Task: estimate the PW91 result for wurtzite GaSb in P63mc (remark: without LO-TO splitting).
Answer: top zone-centre optical mode 214 cm⁻¹
In experiments on GaSb (zinc blende, F-43m), the highest zone-centre phonon is 225.6 cm⁻¹ (Raman scattering).

Q: What does DFT-PBE give for Sc2S3 in C2/m (+1% uniaxial strain along [010])?
A: The a-axis lattice constant is 6.397 Å, the b-axis length is 11.20 Å, the unit-cell edge length c is 6.374 Å, the ρ is 2.874 g/cm3, the average nearest-neighbor distance is 2.562 Å and the d_min(S–first shell) is 2.555 Å.
Measurements on unstrained Sc2S3 (orthorhombic, Fddd) find a density of 2.91 g/cm³ (298 K).

Task: estimate the PBE+U result for Ba₃TiV₂O₉ in P-3m1, No. 164.
Answer: magnetic moment 0.1 Bohr magnetons per atom

Task: estimate the DFT-PBEsol result for IrPt in R-3m, No. 166 ((10-10)-plane biaxial strain: -1.5%) (remark: without LO-TO splitting).
Answer: top zone-centre optical mode 218 cm⁻¹

Task: estimate the PBE+U result for Co₃Cr₄O₆F₆ in I-43m, No. 217.
Answer: a-axis lattice constant 8.175 Å

Q: What does DFT-PBEsol give for MoFeNi2P2 in Amm2?
A: The N(E) within ~0.4 eV of E_F is 0.662 states/eV per atom, the spin polarization near the Fermi level is -30.43 % and the largest atomic spin magnetic moment is 1.805 μB.

Task: estimate the revPBE result for GeSi₁₁ in P-4m2, No. 115 ((001)-plane biaxial strain: +1.2%).
Answer: hole conductivity effective mass (directional harmonic mean) 0.199 m_e, strain energy per atom 2.963 meV/atom and mean in-plane stress σ_∥ (positive = tensile) 1.864 GPa

Q: What does DFT-PBEsol give for Al₂PAs in P3m1, No. 156 (uniaxial [0001] strain of -0.8%)?
A: The minimum optical phonon frequency ω_min at the Γ point (imaginary modes negative) is 81.09 cm⁻¹ and the average ε_∞ is 8.944.